First-principles data

Q: What does r2SCAN give for MgSc<sub>2</sub>ZrN<sub>4</sub> (No. 121)?
A: The static dielectric constant is 11.6.

Q: What does r2SCAN give for Ag<sub>2</sub>SiSe<sub>3</sub> (No. 36)?
A: The calculated density is 5.378 g/cm3, the average nearest-neighbor distance is 2.381 Å, the unit-cell edge length a is 12.16 Å, the lattice parameter b is 7.324 Å, the lattice parameter c is 6.665 Å and the mean distance d<sub>avg</sub> of the 4 nearest atoms from the Ag site is 2.666 Å.

Q: What does PBEsol give for Mg2TiZn6 (P6/mmm) (remark: without LO-TO splitting)?
A: The highest phonon wavenumber at q = 0 (without LO–TO splitting) is 230 1/cm.

Q: What does Stillinger-Weber (force field) give for ordered Cd<sub>0.2</sub>Hg<sub>0.8</sub>Se<sub>0.4</sub>Te<sub>0.6</sub> (No. 119)?
A: The polycrystalline shear modulus in the Voigt-Reuss-Hill approximation is 16.90 GPa, the VRH Young's modulus is 45.15 GPa, the C<sub>11</sub> is 70.40 GPa, the C<sub>12</sub> is 29.67 GPa, the C<sub>13</sub> is 37.26 GPa and the C<sub>33</sub> is 62.27 GPa.

Task: estimate the HSE06 result for AuLiCuPSe<sub>4</sub> (No. 82) (ε_[001] = +1.5%, uniaxial) (remark: without LO-TO splitting).
Answer: highest phonon wavenumber at q = 0 (without LO–TO splitting) 415 1/cm

Q: What does r2SCAN give for LuCuOTe (No. 129)?
A: The lowest Γ-point phonon frequency excluding acoustic modes (imaginary reported as negative) is 46.93 1/cm.

Q: What does HSE06 give for Si2S3O (C2)?
A: The calculated smallest valence-to-conduction band gap at the same k-point is 4.520 eV.

Measurements on InCuS2 (I-42d) find a formation enthalpy of -222 kJ/mol (give or take 0.034, from 902 to 1,110 K, by Knudsen-cell mass spectrometry).
Task: estimate the optB88-vdW result for CuAu-type InCuS<sub>2</sub>.
Answer: ΔE<sub>f</sub> -0.66 eV atom⁻¹

Q: What does r2SCAN give for BaSb<sub>2</sub>O<sub>6</sub> (No. 12)?
A: The static dielectric constant is 10.3.

Task: estimate the r²SCAN-L result for ZrAu2Al (Immm).
Answer: density of states N(E) averaged over approximately E<sub>F</sub> ± 0.4 eV 0.343 states/eV per atom

Task: estimate the rSCAN result for B<sub>2</sub>NP (No. 31).
Answer: ΔE<sub>f</sub> -0.39 eV atom⁻¹

Q: What does PBEsol give for HfTaSi2C4 (P3m1) (remark: without LO-TO splitting)?
A: The highest phonon wavenumber at q = 0 (without LO–TO splitting) is 807 1/cm.